How well do first-principles methods describe Ga2Cu (P4/mmm)?

Lattice constant c: calculated: DFT-PBE 2.919 Å | experiment: 5.839 Å (θ, tetragonal)
Volume: calculated: PET-OMat-S (machine-learned potential) 17.05 Å³/atom; RPBE 17.83 Å³/atom; DFT-r2SCAN 16.25 Å³/atom; DFT-PBE 17.16 Å³/atom | experiment: 15.59 Å³/atom (diffraction)
Lattice constant a: calculated: DFT-PBE 4.2 Å | experiment: 2.83 Å (tetragonal, 3-atom cell)